{"formula": "orthorhombic BiO7Y3 (0 0 1) surface", "sg": "Cmcm", "xc": "r2SCAN", "surface energy [J/m²]": 1.12}
{"formula": "triclinic La8O32V7W", "sg": "P1", "xc": "HSE06", "volume [Å³ per atom]": 14.0}
{"formula": "orthorhombic Ge2Sc (0 6 1) surface", "sg": "Cmcm", "xc": "r2SCAN", "surface energy [J/m²]": 1.01}
{"formula": "BaAu5", "sg": "P6/mmm", "lab value": "volume 21.23 Å³/atom (diffraction)", "xc": "r2SCAN", "volume [Å³ per atom]": 22.3}
{"formula": "orthorhombic ordered Mg0.5Cd0.25Zn0.25O", "sg": "Pmn21", "xc": "r2SCAN", "hole self-trapping energy [eV]": 0.265, "depth of the self-trapped hole's level [eV]": 0.99}
{"formula": "CaCd2ZnTe4", "sg": "I-4", "xc": "r²SCAN+rVV10, with faces that a learned potential relaxed and DFT didn't", "formation energy of a 5 nm particle, from slabs that a learned potential relaxed and DFT didn't [eV per atom]": -0.639}
{"formula": "monoclinic Cu15Mg8NiO32", "sg": "C2/m", "xc": "r²SCAN+U", "net magnetic moment [μB per atom]": 0.05}
{"formula": "delafossite CuFeO2", "lab value": "bulk modulus 156 GPa (3-layer polytype, powder, high-pressure XRD to 10 GPa)", "xc": "r²SCAN+U", "bulk modulus [GPa]": 159}
{"formula": "tetragonal BaCd3Ga", "sg": "I4mm", "xc": "r²SCAN+rVV10", "share of the equilibrium shape on {001} [%]": 2.4}
{"formula": "monoclinic CoFeSi2", "sg": "P21", "xc": "PBEsol", "formation energy [eV per atom]": -0.67}
{"formula": "triclinic FeMg7O16Si4", "sg": "P-1", "xc": "r²SCAN+U", "formation energy [eV per atom]": -3.04}
{"formula": "tetragonal Cd4MnSe4Te", "sg": "I-4", "xc": "HSE06", "calculated band gap [eV]": 1.80}
{"formula": "tetragonal As4CdIn2Sn", "sg": "I-42m", "xc": "r²SCAN+rVV10", "remark": "70% if the elements aren't told apart", "share of the equilibrium shape on its main form of face [%]": 48}
{"formula": "Ni3Si", "sg": "Pm-3m", "case": "(221) surface, no spin", "xc": "r2SCAN", "surface energy [J/m²]": 2.42}
{"formula": "GdVO4", "sg": "I41/amd", "xc": "r2SCAN", "energy of the cheapest swap of two unlike atoms [eV]": 6.52}
{"formula": "monoclinic GaInTe3", "sg": "Cc", "xc": "HSE06", "formation energy [eV per atom]": -0.43}